DFT results

We ran DFT-PBE on 2H-aluminum phosphide and found that its hole mass (harmonic mean over directions) is 0.438 m_e, its shear modulus (Hill average) is 45.66 GPa, its Young's modulus (Hill average) is 115.7 GPa, its elastic constant C11 is 150.0 GPa and its elastic constant C12 is 56.20 GPa.

When ordered Sr0.5Ca0.5TiO3 [P4mm] is calculated with DFT-r2SCAN, the hole mass (harmonic mean over directions) is 1.288 m_e.

When ceria (cerium dioxide) [Fm-3m] (-2% biaxial strain parallel to (111)) is calculated with DFT-PBEsol (remark: doubtful), the hole mass (harmonic mean over directions) is 1.326 m_e.

When Cl1 Cs1 I2 Sr1 [P4/mmm] is calculated with DFT-PBE (remark: doubtful), the hole mass (harmonic mean over directions) is 1.264 m_e.

We ran DFT-PBEsol on ordered Cd0.5Zn0.5O [R-3m] (constrained to the MgZnO2 lattice) and found that its hole mass (harmonic mean over directions) is 0.668 m_e.

We ran DFT-PBE on Cs2 La1 Te6 Y1 Zn2 [C2/m] (+2% uniaxial deformation along [001]) and found that its hole mass (harmonic mean over directions) is 0.428 m_e, its energy relative to the unstrained cell is 2.137 meV/atom and its uniaxial stress, positive in tension is 0.883 GPa.

We ran r2SCAN+rVV10 on manganese dioxide [P4_2nm] (12 GPa) and found that its hole mass (harmonic mean over directions) is 1.645 m_e and its largest spin moment on one atom is 2.652 μB. Experiment gives MnO2 (P42/mnm) at ambient pressure an ordered moment of 2.34 μB (for Mn).

When ordered GeS0.25Se0.5Te0.25 [Pm] (+1% uniaxial deformation along [010]) is calculated with GLLB-SC, the hole mass (harmonic mean over directions) is 0.750 m_e.